Computed values

| Compound | Space group | System | Method | Remark | Result | measured |
|---|---|---|---|---|---|---|
| NiFe | Pm-3m, No. 221 | - | r2SCAN | doubtful | ⟨vF⟩ 2.902 10⁵ m/s | - |
| Pb2CGe | P3m1, No. 156 | - | revTPSS | doubtful | ⟨vF⟩ 4.264 10⁵ m/s | - |
| PtCu3 | Pm-3m | - | AM05 | doubtful | ⟨vF⟩ 5.860 10⁵ m/s | - |
| PbGeNAs | P3m1, No. 156 | - | PBE | doubtful | ⟨vF⟩ 9.698 10⁵ m/s | - |
| CsCl-type MgPd | - | - | PBE | doubtful | ⟨vF⟩ 6.222 10⁵ m/s | - |
| InGaNSb | R3m, No. 160 | (0001) biaxial strain, ε = +1% | PBE | doubtful | ⟨vF⟩ 4.523 10⁵ m/s; strain energy per atom 1.437 meV per atom | - |
| SiSn | Pm-3m, No. 221 | - | WC | - | ⟨vF⟩ 13.51 10⁵ m/s; total energy with respect to the P3m1 structure 286.0 meV per atom | - |
| hcp metallic rhodium | - | +0.5% [0001] uniaxial strain | r2SCAN | doubtful | ⟨vF⟩ 3.937 10⁵ m/s | - |
| ScPt | Pm-3m, No. 221 | cell parameters taken from ScRu | PBE | - | ⟨vF⟩ 7.757 10⁵ m/s | - |
| simple cubic Bi | Pm-3m | - | RPBE | doubtful | ⟨vF⟩ 15.59 10⁵ m/s | - |
| TiSSe | R3m, No. 160 | - | PBE+D3(BJ) | - | ⟨vF⟩ 1.930 10⁵ m/s | - |
| CsCl-type IrAl | - | at 4 gigapascals | PBE | - | ⟨vF⟩ 4.510 10⁵ m/s; orientationally averaged unscreened plasma frequency 4.380 eV; direction-averaged ρλ 23.03 10⁻¹⁶ Ω m² | - |
| CdMg | P-6m2, No. 187 | - | PBE | doubtful | ⟨vF⟩ 10.76 10⁵ m/s | - |
| cubic niobium mononitride | - | - | r2SCAN | doubtful | ⟨vF⟩ 8.880 10⁵ m/s | - |
| AuNiSeTe | R3m | at 12 GPa | PBE | - | ⟨vF⟩ 6.497 10⁵ m/s | - |
| 3C-elemental silver | - | - | PBE | - | ⟨vF⟩ 13.88 10⁵ m/s | - |
| AuAlO2 | P3m1, No. 156 | - | LAK | - | ⟨vF⟩ 1.473 10⁵ m/s | - |
| rock-salt chromium mononitride | - | -2% [111] uniaxial strain | r2SCAN | not the ground state | ⟨vF⟩ 2.559 10⁵ m/s; spin polarization P close to the Fermi level 74.82 %; maximum local spin moment 2.847 Bohr magnetons | unstrained CrN (Fm-3m): ordered moment 2.4 μB (for Cr, in the orthorhombic phase below the Néel point, by neutron diffraction) |
| osbornite (titanium mononitride) | - | - | PW91 | doubtful | ⟨vF⟩ 7.044 10⁵ m/s | - |
| CdZnSe2 | R-3m, No. 166 | - | PBE | - | ⟨vF⟩ 4.166 10⁵ m/s | - |
| Ag2AuSn | P3m1, No. 156 | cell parameters taken from Ag2CuSn | WC | - | ⟨vF⟩ 10.21 10⁵ m/s | - |
| NbTiSi2 | Cmmm, No. 65 | - | PBE | doubtful | ⟨vF⟩ 4.215 10⁵ m/s | - |
| BaPtGe | P-6m2, No. 187 | - | TPSS | doubtful | ⟨vF⟩ 3.557 10⁵ m/s | - |
| Fe2CoNi | P4/mmm, No. 123 | - | LDA | doubtful | ⟨vF⟩ 2.276 10⁵ m/s | - |